Compound; Space group; Case; measured; Theory; Remark; Result
HfFeNi4; R3m; -; -; r2SCAN; -; "mass density 10.45 g/cm^3; mean nearest-neighbour distance 2.445 Å; lattice parameter a 4.786 Å; lattice parameter c 11.27 Å; average nearest-neighbor distance around Fe (CN = 6) 2.332 Å; average nearest-neighbor distance around Ni (CN = 6) 2.462 Å"
TiMo; Pmmn; (010) surface, 4.4 Å film; -; HSE06; -; E_vac − E_F 4.5 eV
Al1 Hf4 Zr1; P-6; -; -; rMS-RPBEl; -; "density of states within about 0.4 eV of the Fermi energy 0.816 states/eV per atom; enthalpy of mixing ΔH_mix from the P-62m end members Hf5Al and Zr5Al 3.101 meV/atom"
Al1 Mo3 V3; P-1; -; -; MACE-MPA-0 (machine-learned potential); -; lowest optical phonon frequency at Γ (imaginary shown as negative) 150.0 cm-1
Al1 Mn3 V2; P4/mmm; -; -; WC; doubtful; "density of states within about 0.2 eV of the Fermi energy 0.754 states/eV per atom; spin polarization P close to the Fermi level -24.62 %; maximum atom-resolved spin moment 2.009 Bohr magnetons"
Ba4Sr4CuAg3Sb4; P-43m; -; -; revPBE0; doubtful: it includes the strain energy of another functional's geometry; enthalpy of mixing ΔH_mix from the F-43m end members BaSrAgSb and BaSrCuSb 0.482 meV/atom
As1 La4 Te7; P-4m2; neutral Te self-interstitial (Te_i), 24-atom cell, chemical potentials of the pure elements; -; PET-OMat-S (machine-learned potential); -; defect formation enthalpy ΔH_f 3.3 eV
Bi2 Ga3 Sb1 Se6 Te3; P31m; -; -; r²SCAN-L; doubtful: it includes the strain energy of another functional's geometry; enthalpy of mixing ΔH_mix from the P3m1 end members GaSbSe2Te and GaBiSe2Te -3.058 meV/atom
Al3 Pd1 Sr1(100) slab; I4mm; 6.5 Å thick film; -; r2SCAN; -; E_vac − E_F 3.5 eV
Co1 Ni1 Si3 Ta1; R3m; As substituting for Si (As_Si) (next to 3 Co and 1 Ni), 1-in-12 replacement; -; r²SCAN+SOC; -; ΔE_sub 0.9 eV
Be1 Os1 Si1; I4mm; In substituting for Si (In_Si), 1-in-9 replacement; -; OFR2; -; "calculated width of the largest electronic gap close to E_F 0.420 eV; calculated HOMO-LUMO gap 0.000 eV"
Cd1 Mg3 S2 Se2; Cmm2; neutral Se on the S site (Se_S), periodic cell with 32 atoms; -; PBEsol; -; "calculated width of the largest electronic gap close to E_F 2.108 eV; calculated HOMO-LUMO gap 2.108 eV"
Pd1 Rh2 Ti3(110) slab; P4/mmm; 4.1 Å thick film; -; HSE06; -; density of states within about 0.2 eV of the Fermi energy 0.830 states/eV per atom
Ba2 Cu4 Zn5(100) slab; C2/m; 15.3 Å thick film; -; r2SCAN; -; E_surf 1.0 J m⁻²
delafossite copper scandium oxide; R-3m; -; optical gap 3.88 eV (3-layer polytype, powder, UV-vis absorption spectra); LDA; -; calculated energy band gap 2.2 eV
B1 C4 Cs1 N4; C2/c; -; -; DD-r²SCANH; -; "calculated width of the largest electronic gap close to E_F 10.82 eV; calculated HOMO-LUMO gap 10.82 eV"
C1 Sn7; P-43m; -; -; PBEsol; -; formation energy per atom 0.4 eV per atom
Cd4 S1 Se2 Te2 Zn1; C2; -; -; LDA; doubtful: it includes the strain energy of another functional's geometry; formation energy per atom -0.4 eV per atom
Cr7 Fe1 V1; Fmm2; -; -; MACE-MPA-0 (machine-learned potential); -; formation energy per atom 0.0 eV per atom
In1 Pd2 Sb1 Ti2; Fdd2; Ge substituting for In (Ge_In), 1-in-4 replacement; -; r2SCAN; -; "lattice parameter a 8.676 Å; lattice constant b 8.679 Å; lattice parameter c 12.33 Å; mean dopant-site bond length (CN = 10) 2.856 Å; relative change in volume per atom -1.382 %"
Ag2 Au1 Rb1 Se2; C2/m; -; -; MS2; doubtful: it includes the strain energy of another functional's geometry; formation energy per atom -0.4 eV per atom
CuAl2Se4; P-42m; P substituting for Se, 1 in 16; -; r²SCAN-L; doubtful: it includes the strain energy of another functional's geometry; ΔE_sub 1.3 eV
Pt2AgGa2; P4/mbm; (100) surface, 7.4 Å film; -; optB88-vdW; -; density of states within about 0.2 eV of the Fermi energy 0.322 states/eV per atom
Ca1 Cu1 Mg1(100) slab; P4/nmm; 4.2 Å thick film; -; r2SCAN; -; E_vac − E_F 2.7 eV